At the HSE06 level, LiAl(PO4)(OH) (P-1) shows a calculated band gap of 7.9 eV.

According to HSE06, LiNbO3-type FeGaO3 (R3c) has a calculated band gap of 3.8 eV. When FeGaO3 (rhombohedral, R3c) is measured, the band gap is 2.26 eV (film, nanostructure, UV-vis absorption).

At the HSE06 level, V₂HoCaO₆ (#7) (remark: 4f levels left out) shows a calculated band gap of 2.0 eV.

According to HSE06, AlCdSbTe (#160) has a calculated band gap of 1.7 eV.

According to r2SCAN, AlV₄C₃ MAX phase (#194) has a calculated band gap of 0.0 eV.

At the HSE06 level, orthorhombic InLiS₂ shows a calculated band gap of 3.3 eV. Experimentally, it has a band gap of 3.57 eV (orthorhombic, direct).

According to HSE06, KCu2TaSe4 (Ama2) has a calculated band gap of 2.5 eV.

According to HSE06, K2Na2ZnP2 (R-3m) has a calculated band gap of 1.5 eV.

At the r2SCAN level, Ga₃K₂ (#139) shows a calculated band gap of 0.6 eV.

According to HSE06, villiaumite (NaF) has a calculated band gap of 8.6 eV. In the lab, it shows a band gap of 11.9 eV.

According to GW (G0W0@HSE06), chalcopyrite AgGaSe2 (I-42d) (start: HSE06) has a calculated band gap of 1.8 eV. In experiments on AgGaSe2 (I-42d), the band gap is 1.8 eV (chalcopyrite, 298 K).

At the HSE06 level, TlLiO₂ (#141) shows a calculated band gap of 1.2 eV.

According to r2SCANh, CdAsP (#24) has a calculated band gap of 1.3 eV.

At the HSE06 level, GaAsSe3 (Cmc21) shows a calculated band gap of 0.9 eV.

According to HSE06, CaZnC₂O₆ (#148) has a calculated band gap of 6.2 eV.

At the HSE06 level, Y₂Si₃O₉ (#193) shows a calculated band gap of 6.4 eV.